First-principles data

DFT (PBE) predicts that GaAlO3 (R-3) (+1.6% biaxial strain in the (0001) plane, other dimensions held) has a softest optical mode frequency at q = 0 (negative if unstable) of 157.5 cm^-1. revPBE predicts that orthorhombic lead cadmium sulfide PbCd₂S₃ (Cmmm, #65) has a computed band-gap energy of 0.0 eV. DFT (PBEsol) predicts that La2YScO6 (Amm2) has a mass per unit volume of 5.724 g/cm³, a nearest-neighbor distance averaged over all atoms of 2.195 Å, a length of lattice vector a of 3.752 Å, a unit-cell parameter b of 9.263 Å, a c lattice constant of 8.475 Å and a mean distance between the scandium site and the 4 closest atoms of 1.986 Å. DFT (PBE) predicts that bcc iron (+3% (001) biaxial strain, out-of-plane dimension fixed) (remark: doubtful) has a spin polarisation near the Fermi level of 5.49 %, a strain energy of 23.19 meV atom⁻¹ and an average in-plane normal stress (+ tensile, − compressive) of 8.293 GPa. DFT (PBEsol) gives orthorhombic tungsten molybdenum selenide W₃MoSe₈ (Pmm2, #25) a computed band-gap energy of 0.8 eV. PET-OMat-S (machine-learned potential) predicts that Hg2ZnS2Se (P3m1) (-3% uniaxial strain along [1-100]) has a softest optical mode frequency at q = 0 (negative if unstable) of 24.38 cm^-1. DFT (PBEsol) gives tetragonal vanadium boride V₃B₂ (P4/mbm, #127) a D(E) averaged from about 0.2 eV below to about 0.2 eV above E_F of 0.365 states/eV per atom. DFT (PBEsol) predicts that rhombohedral scandium indium aluminum oxide ScInAl₂O₆ (R3, #146) has an average electron effective mass of 0.38 mₑ. Measurements on Be2KBO3F2 (R32) find a volume of 11.78 Å³/atom (diffraction). DFT (PBEsol) gives rhombohedral Be₂KBO₃F₂ (R32, #155) a cell volume per atom of 12 Å³ per atom. DFT (r2SCAN) gives orthorhombic indium gallium gold antimonide InGa₂AuSb₄ (Pmm2, #25) a formation energy from the elements of -0.1 eV per atom. PET-OMat-S+D3(BJ) (machine-learned potential) gives kesterite CZGSe a formation energy from the elements of -0.3 eV per atom. optB88-vdW gives trigonal tantalum molybdenum sulfide TaMoS₄ (P3̄m1, #164) a cell volume per atom of 19 Å³ per atom.